Simulation summary

mBEEF predicts that CdRb₃H₅ [I4/mcm] has an electron band mass of 0.62 m_e.

r2SCAN meta-GGA gives In₃P₂As [Pmm2] a minimum optical phonon frequency ω_min at the Γ point (imaginary modes negative) of 44.87 cm⁻¹, a lattice thermal conductivity at 300 K, averaged over x, y and z of 34.33 W/(m K) and a direction-averaged lattice contribution to the thermal conductivity at 300 K with every element isotopically pure of 34.43 W/(m K).

HSE06 hybrid DFT gives Zn₇CaO₈ [P3m1] (+2.25% biaxial strain in the (10-10) plane) a calculated VBM–CBM gap of 2.68 eV.

DFT-LDA predicts that InPt₂Mg [I4/mmm] has a formation enthalpy of -0.71 eV/atom.

r2SCAN meta-GGA predicts that MoTi₄ [I4/m] has a ρλ along the c-axis of 5.391 10⁻¹⁶ Ω m².

GGA-PBEsol gives Ca3FeCu2O6 [C2/m] a net magnetic moment μ of 0.28 Bohr magnetons per atom.

In experiments on ScLiCs2Cl6 (R-3m), the volume is 27.66 Å³/atom (diffraction). DFT-LDA predicts that ScLiCs₂Cl₆ [Fm-3m] has a cell volume per atom of 24.4 Å3/atom.

r2SCAN meta-GGA predicts that Al₂LaBaO₆ [Fm-3m] has a cell volume per atom of 11.4 Å3/atom.